Within PBEsol, TaSbO₅ in #107 (at 20 gigapascals) is found to have an average volume per atom of 16 Å3/atom.
As measured, ZrB2 (P6/mmm) has a volume of 10.18 Å³/atom (diffraction). Within PBE, AlB2-type zirconium diboride is found to have an average volume per atom of 10 Å3/atom.
In experiments on Nb5N6 (P63/mcm), the volume is 11.02 Å³/atom (diffraction). Within PBE, Nb₅N₆ in #193 is found to have an average volume per atom of 11 Å3/atom.
Within CHGNet 0.3.0 (machine-learned potential), GaAl₂N₃ in #8 ((001) plane strained biaxially by +3.6%) is found to have an average volume per atom of 11 Å3/atom.
HfNbO4 in Pmmn (+1% biaxial strain in the (001) plane) was studied in PET-OMAD-S (machine-learned potential), where its average volume per atom equals 11 Å3/atom.
As measured, Ta3Sn (Pm-3n) has a volume of 18.36 Å³/atom (diffraction). Ta₃Sn in #194 was studied in SevenNet-0 (machine-learned potential), where its average volume per atom equals 19 Å3/atom.
Within PBEsol, ordered Al₀.₂Sc₀.₈N in #87 (+0.75% axial strain in the [001] direction) is found to have an average volume per atom of 11 Å3/atom.
Within GFN1-xTB (tight binding), BiSe₂ (bismuth diselenide) in #194 is found to have an average volume per atom of 24 Å3/atom.
Within MACE-MPA-0 (machine-learned potential), CsPd₂O₃ in #166 is found to have an average volume per atom of 19 Å3/atom.
Zr₂RhAuSn₂ in #160 was studied in MACE-MPA-0 (machine-learned potential), where its average volume per atom equals 22 Å3/atom.
WSe₃ (tungsten triselenide) in #127 ((001) plane strained biaxially by -0.75%) was studied in PBE+D3(BJ), where its average volume per atom equals 33 Å3/atom.
Measurements on unstrained CuGaO2 (R-3m) find a volume of 11.32 Å³/atom (diffraction). CuGaO2 in Cmc21 (+3% biaxial strain in the (010) plane) was studied in rev-vdW-DF2, where its average volume per atom equals 12 Å3/atom.